According to r2SCAN+rVV10, rhombohedral SnSi3Ge4 (R3m, rhombohedral) ((10-10)-plane biaxial strain: -3.6%) has a theoretical VBM–CBM gap of 0.0 eV. At the GGA-PBE level, karrooite (magnesium dititanate) ((001)-plane biaxial strain: -1%) shows an average volume per atom of 12 Å^3/atom. When unstrained MgTi2O5 (Cmcm) is measured, the volume is 11.37 Å³/atom (diffraction). According to r2SCAN+D3(BJ), beta-bismuth monoiodide ((100)-plane biaxial strain: -0.5%) has an a-axis lattice constant of 14.90 angstrom, a lattice parameter b of 4.356 angstrom, a c-axis lattice parameter of 10.55 angstrom, a density of 6.868 g/cm3, an average distance from each atom to its closest neighbor of 3.079 angstrom and a minimum first-shell coordination distance d_min of I of 3.109 angstrom. When BiI (beta, monoclinic base-centred, C2/m) is measured, a = 14.353, b = 4.423, c = 10.476 Å (single crystal, 296 K, single-crystal X-ray diffraction, on the paper's own axes). At the GGA-PBEsol level, CrMoCN (P-6m2) shows a density of states within about 0.2 eV of the Fermi energy of 0.373 states/eV per atom. At the GFN1-xTB (tight binding) level, monoclinic InGaN2 (Cm, monoclinic) (-0.5% [001] uniaxial strain) shows a strain energy of 0.108 meV per atom and a uniaxial stress (+ tensile, − compressive) of -0.453 GPa. At the r²SCAN level, cubic SnSi3C4 (P-43m, cubic) (-1.2% [111] uniaxial strain) shows a static k value of 11. At the SevenNet-l3i5 (machine-learned potential) level, NbTi3Si4 (Pmmm) shows a lowest Γ-point phonon frequency excluding acoustic modes (imaginary reported as negative) of -44.57 cm^-1. According to PET-OMat-S (machine-learned potential), tetragonal titanium orthosilicate (I4_1md, tetragonal) (at a pressure of 3 GPa) has an average volume per atom of 9 Å^3/atom. At the PW91 level, rhombohedral CdPtF6 (R-3, rhombohedral) shows an average volume per atom of 15 Å^3/atom. Experimentally, CdPtF6 (R-3) has a volume of 13.82 Å³/atom (diffraction). At the r²SCAN level, hexagonal diamond Si (P63/mmc) (+1.2% biaxial strain in the (0001) plane) shows a theoretical VBM–CBM gap of 0.6 eV. Experimentally, unstrained Si (4-layer polytype, P63/mmc) has a band gap of 1.2 eV (optical transmission). According to GGA-PBE, hexagonal HfWN2 (P-6, hexagonal) (+2.25% (0001) biaxial strain, out-of-plane dimension fixed) has a theoretical VBM–CBM gap of 0.0 eV. According to PW91, TiTaNbCo9 (P4mm) (-1.5% biaxial strain in the (110) plane) has a theoretical VBM–CBM gap of 0.0 eV. According to GGA-PBE, tetragonal Sr2HfTaO6 (P4/mmm, tetragonal) has a density of 7.589 g/cm3, an average distance from each atom to its closest neighbor of 2.206 angstrom, an a-axis lattice constant of 5.800 angstrom, a c-axis lattice parameter of 4.102 angstrom and an average distance from the Ta site to its 6 nearest neighbors of 2.032 angstrom. According to LDA, trigonal Sn2GeSe6 (P-31m, trigonal) ((0001)-plane biaxial strain: -1.2%) has an average volume per atom of 24 Å^3/atom. According to GGA-PBEsol, orthorhombic WOS (Cmmm, orthorhombic) has a largest S–ligand distance in the first coordination shell of 2.372 angstrom. According to LDA+SOC, trigonal HfMo2C2Si (P3m1, trigonal) (lattice fixed to that of HfTa2C2Si) has a density of states within about 0.2 eV of the Fermi energy of 0.830 states/eV per atom. At the HSE level, a freestanding sheet of tungsten disulphide shows a valence band maximum below the vacuum level of 6.1 eV. At the GLLB-SC level, tetragonal Cd5SeTe4 (I-4, tetragonal) shows a me* of 0.09 m₀. At the PET-OMat-S (machine-learned potential) level, trigonal HfZrTiN3 (P3m1, trigonal) ((0001)-plane biaxial strain: +1.5%) shows an average volume per atom of 11 Å^3/atom. According to PBE+D3(BJ), bulk Janus 3R-MoSSe ((0001)-plane biaxial strain: -1%) has a static k value of 14. At the GGA-PBEsol level, monoclinic Ni3Al4 (C2/m, monoclinic) (sheared by +1.5% between the [001] and [010] axes) shows a density of states within about 0.2 eV of the Fermi energy of 0.492 states/eV per atom, a strain energy of 0.463 meV per atom and a stress in shear of 0.700 GPa. According to GGA-PBEsol, trigonal Zn2SSe (P3m1, trigonal) (at a pressure of 2 GPa) (remark: without LO-TO splitting) has a highest phonon wavenumber at q = 0 (without LO–TO splitting) of 314 cm^-1. According to GGA-PBEsol, cubic strontium (Im-3m, cubic) has an average volume per atom of 51 Å^3/atom. Measurements on Sr (Fm-3m) find a volume of 56.32 Å³/atom (diffraction). According to GGA-PBE, rhombohedral Mg3Zn2O5 (R-3m, rhombohedral) ((0001)-plane biaxial strain: -3%) has a directionally averaged hole effective mass (harmonic mean) of 1.158 m₀, a strain energy of 20.20 meV per atom and a mean in-plane stress σ∥ (positive = tensile) of -11.49 GPa.